crystal	symmetry	case	method	remark	result	observed
MgHgZnSe3	Pmm2, orthorhombic	-	optB88-vdW	-	calculated smallest direct gap 0.478 eV	-
Pb3Zn2Se5	R3m	-	optB88-vdW+U	-	calculated smallest direct gap 0.867 eV	-
MgCdTe2	P-4m2	-	DFT (PBEsol)	-	calculated smallest direct gap 1.386 eV	-
NaAgAu2Se2	C2/m, monoclinic	-	r2SCAN meta-GGA	-	calculated smallest direct gap 2.062 eV	-
AsOBr	P4/nmm, tetragonal	-	rev-vdW-DF2	-	calculated smallest direct gap 1.715 eV	-
Ga3NP2	I-4m2, tetragonal	-3% strain applied along the [001] axis	HSE06 hybrid DFT	-	calculated smallest direct gap 1.304 eV	-
SrHfSi2O7	Cmcm, orthorhombic	-	HSE12	-	calculated smallest direct gap 6.851 eV	-
Cd4SSe3	Pmn2_1, orthorhombic	pressurized to 6 GPa	HSE06 hybrid DFT	-	calculated smallest direct gap 1.916 eV	-
Mg2Zn3S3Te2	R3m	-	HSE06 hybrid DFT	-	calculated smallest direct gap 1.574 eV	-
B4PAsSb2	Pmm2, orthorhombic	pressurized to 6 GPa	PBEsol+SOC	doubtful: the gap is so narrow that the bands may be crossed or inverted	calculated smallest direct gap 0.077 eV	-
Au2POF5	Imm2	on the lattice of Ag2POF5	HSE06 hybrid DFT	-	calculated smallest direct gap 2.478 eV	-
NaAg4Cl5	I4/mmm, tetragonal	uniaxially strained by +1.5% along [001], zero transverse strain	HISS+SOC	-	calculated smallest direct gap 4.636 eV; ΔE vs. the undeformed cell 0.881 meV per atom; uniaxial normal stress (compression negative) 0.828 GPa	-
Mg2Pb5Se2Te5	R3m, rhombohedral	-	HSE06 hybrid DFT	-	calculated smallest direct gap 0.908 eV	-
In4AlP3Sb2	Imm2, orthorhombic	lattice parameters set to In4AlAs3Sb2 values	HSE06 hybrid DFT	-	calculated smallest direct gap 0.398 eV	-
Zn6Se5O	Pm, monoclinic	-	r2SCAN50+SOC	-	calculated smallest direct gap 3.571 eV	-
NaYSeTe	I2_12_12_1, orthorhombic	(001) plane strained biaxially by +1.6%	HSE06 hybrid DFT	-	calculated smallest direct gap 3.071 eV	-
SiGeO4	I4_1/a, tetragonal	-	mTASK	-	calculated smallest direct gap 6.024 eV	-
M'-type YTaO4	-	(010) plane strained biaxially by -1%	DD-PBE0	-	calculated smallest direct gap 6.695 eV	unstrained YTaO4 (C2/c): band gap = 5.0 eV (transmittance)
HfSSe	P3m1, trigonal	-	MS-B86bl	-	calculated smallest direct gap 0.984 eV	-
Mg2SeTe	I-42d, tetragonal	pressurized to 4.5 GPa	HSE06 hybrid DFT	-	calculated smallest direct gap 3.601 eV	-
HgZnSe2	Pmc2_1, orthorhombic	-	mBJ	-	calculated smallest direct gap 1.159 eV	-
Cd2Zn3S4Se	R3m	-	AK13	-	calculated smallest direct gap 2.876 eV	-
GeS2	I-42d, tetragonal	+1.2% strain applied along the [110] axis	HSE06 hybrid DFT	-	calculated smallest direct gap 3.984 eV; ΔE vs. the undeformed cell 0.247 meV per atom; uniaxial normal stress (compression negative) 0.299 GPa	-
RbLaIn2Cl6	R3	-0.8% biaxial strain in the (10-10) plane	r2SCAN+rVV10+SOC	-	calculated smallest direct gap 3.492 eV	-
K4H2ClBr	P2/m, monoclinic	(001) plane strained biaxially by +1.5%	DD-RSH-CAM	-	calculated smallest direct gap 6.692 eV	-
CuAlSTe	Cc, monoclinic	(001) plane strained biaxially by +1%	GW (G₀W₀@r2SCAN)	-	calculated smallest direct gap 2.147 eV	-
Sr3V2O8	R-3m, rhombohedral	(10-10) plane strained biaxially by +1.5%	LC-ωPBE	-	calculated smallest direct gap 11.03 eV	unstrained Sr3V2O8 (R-3m): optical gap = 3.75 eV (powder, diffuse reflectance edge)
InSbTe3	R3m, rhombohedral	applied [1-100]–[0001] shear of +3%	HSE06+D3(BJ)	-	calculated smallest direct gap 0.880 eV	-
AlNbO4	F-43m, cubic	lattice parameters set to AlVO4 values	HSE06 hybrid DFT	-	calculated smallest direct gap 6.688 eV	-
Cs5AuO2Te	P4/mmm, tetragonal	-	RS-DDH	-	calculated smallest direct gap 3.231 eV	-
MgIn2S4	P-42m	-	RS-DDH+SOC	-	calculated smallest direct gap 3.194 eV	-
GeSi3	P3m1, trigonal	pressurized to 2 GPa	HSE06 hybrid DFT	-	calculated smallest direct gap 1.451 eV	-